Q: What does PBEsol give for Ag4Cu3Al (space group Pmm2) (+1% biaxial strain in the (100) plane)?
A: The volume is 15 Å³/atom.

Q: What does PBE give for Ge15C (space group Amm2)?
A: The volume is 22 Å³/atom.

In experiments on unstrained VO2 (P21/c), the volume is 9.79 Å³/atom (diffraction).
Task: estimate the revTPSS result for vanadium dioxide (space group Pmc2_1) (+3% biaxial strain in the (001) plane) (remark: not the ground state).
Answer: volume 11 Å³/atom

When unstrained SiO2 (P41212) is measured, the volume is 14.40 Å³/atom (338 K, diffraction).
Q: What does PBEsol give for low cristobalite (silica) (+1% uniaxial strain along [001])?
A: The volume is 15 Å³/atom.

Task: estimate the PBEsol result for Al1 Co1 Ru1 Ta1 (space group P4mm) (at 2 GPa).
Answer: volume 14 Å³/atom

Task: estimate the PBEsol result for C1 Ge1 Si4 (space group P3m1) (-1% biaxial strain in the (0001) plane).
Answer: volume 17 Å³/atom

Q: What does MACE-MPA-0 (machine-learned potential) give for HfTiO4 (space group P-4m2)?
A: The volume is 11 Å³/atom.

Experimentally, ZnSb (Pbca) at ambient pressure has a volume of 24.41 Å³/atom (diffraction).
Task: estimate the PBEsol result for orthorhombic ZnSb (space group Pbca) (at 6 GPa).
Answer: volume 22 Å³/atom

Task: estimate the GFN1-xTB (tight binding) result for Ga2 In1 N3 (space group R3) (-1.2% biaxial strain in the (0001) plane).
Answer: volume 14 Å³/atom

Q: What does LDA give for C2 Ta1 W1 (space group R-3m)?
A: The volume is 10 Å³/atom.

Q: What does MACE-MPA-0 (machine-learned potential) give for O4 Ru1 Ti1 (space group Pmn2_1) (-2.25% uniaxial strain along [001])?
A: The volume is 11 Å³/atom.

Task: estimate the MACE-MPA-0 (machine-learned potential) result for aluminum phosphide (space group P-6m2).
Answer: volume 16 Å³/atom